DFT results

GdCuO2 (space group No. 166) by HSE => theoretical smallest valence-to-conduction band separation at the same k-point 3.99 eV, theoretical Eg (with SOC) 3.85 eV
S (space group No. 4) by rev-vdW-DF2 => heat of formation 0.01 eV/atom [measured: S (monoclinic, P21/c): formation enthalpy = 0.00311 eV/atom (298 K, relative to rhombic S)]
TiMnFe4(211) slab (space group No. 216) by r²SCAN => surface energy 2.41 J/m2
Y2Rh3AuHg2 (space group P-4m2), (113) surface by r2SCAN+rVV10 => surface energy 1.48 J/m2
Bi2S6O21 (space group No. 2) by r2SCAN+rVV10 => mean atomic volume 13.0 Å^3/atom
Cs3CI2 (space group R-3c) by diffusion Monte Carlo on cohesion (with LDA's fixed nodes) => DMC cohesive energy 3.26 eV/atom
bcc Sn (space group Im-3m), no spin by r2SCAN+rVV10 => crystal density 7.48 g cm⁻³, cohesive energy per atom 3.28 eV/atom, total density of states (TDOS) at EF 0.543 per eV per atom [measured: Sn (phase not stated): cohesive energy = 301 kJ/mol (atomization enthalpy at 0 K); Sn (β (white), I41/amd): density = 7.31 g/cm³ (293 K)]
Cs35Au36 (space group P-6m2) by r²SCAN => theoretical band gap 0.00 eV
Co2IrB (space group No. 63) by derived from the RPA on the volume (on r2SCAN's orbitals) => mass density ρ within the random phase approximation (RPA) 12.75 g cm⁻³
BrF3 (space group Cmc21) by r2SCAN+rVV10 => mean atomic volume 14.9 Å^3/atom [measured: volume = 16.07 Å³/atom (diffraction)]
Mg2Sc2Te5 (space group No. 164) by r2SCAN+rVV10 => magnetic moment 0.00 Bohr magnetons per atom
Sr3CaH6F2 (space group No. 216) by HSEsol => heat of formation -1.48 eV/atom
Al3Si (space group No. 13) by r²SCAN => crystal density 2.61 g cm⁻³, E_hull (compound itself excluded from the hull) 87 meV/atom, cohesive energy per atom 3.77 eV/atom, total density of states (TDOS) at EF 0.33 per eV per atom
In2VAsSe6 (space group No. 6) by r2SCAN+rVV10 (remark: the magnetic order is undecided) => largest atom-resolved magnetic moment 1.83 μ_B, saturation magnetization 0.08 T, unsigned degree of spin polarisation at EF 56 %, energy by which FM order is favored over the best competing order 0.0 meV per magnetic atom
Cr2O3 (space group No. 155) by r2SCAN+U => shear modulus G 121 GPa, elastic modulus (E) 308 GPa [measured: Cr2O3 (R-3c): Young's modulus = 283 GPa (bulk oxide); Cr2O3 (α-alumina structure, R-3c): shear modulus = 130 GPa (polycrystal, 300 K)]
Co3Ni3C(10-10) slab (space group No. 157) by GGA-PBEsol => vacuum work function 4.54 eV
YFeRhSi2 (space group No. 129) by r²SCAN => magnetic moment 0.00 Bohr magnetons per atom
IrMo3Te5 (space group No. 2) by r2SCAN+rVV10 => crystal density 8.32 g cm⁻³, E_hull (compound itself excluded from the hull) 64 meV/atom, cohesive energy per atom 4.49 eV/atom, total density of states (TDOS) at EF 0.28 per eV per atom
Ge3WN4 (space group No. 1) by r²SCAN => magnetic moment 0.00 Bohr magnetons per atom
HgGaTeSeI (space group No. 8) by r2SCAN+rVV10 => crystal density 6.29 g cm⁻³, cohesive energy per atom 2.51 eV/atom
MgIn2Se4 (space group No. 82) by HSE => mean atomic volume 29.0 Å^3/atom
RbAu (space group No. 218) by HSE => theoretical band gap 1.55 eV
LiSi3N4 (space group No. 8) by r²SCAN => crystal density 2.70 g cm⁻³, E_hull (compound itself excluded from the hull) 127 meV/atom, cohesive energy per atom 5.49 eV/atom
Mn2Fe2OsF15 (space group No. 14) by r2SCAN+U => compression modulus 21 GPa